Simulation summary

Task: estimate the DFT (r2SCAN) result for orthorhombic cupric oxide (space group No. 64) (-0.5% uniaxial strain along [100]).
Answer: cell volume per atom 10.3 A^3/atom
Measurements on unstrained CuO (C2/c) find a volume of 10.11 Å³/atom (diffraction).

Task: estimate the DFT (r2SCAN) result for B-type scandium oxide (space group No. 12) (at 3 GPa).
Answer: cell volume per atom 10.9 A^3/atom
In experiments on Sc2O3 (Ia-3) at ambient pressure, the volume is 11.96 Å³/atom (diffraction).

Q: What does DFT (r2SCAN) give for orthorhombic ordered Mg0.75Zn0.25Se0.25S0.5Te0.25 (space group No. 25) (Pmm2 order with 29% unlike pairs)?
A: The cell volume per atom is 25.0 A^3/atom.

Q: What does DFT (PBEsol) give for TaAu5 (space group P4/mmm) (-0.75% uniaxial strain along [100])?
A: The cell volume per atom is 17.2 A^3/atom.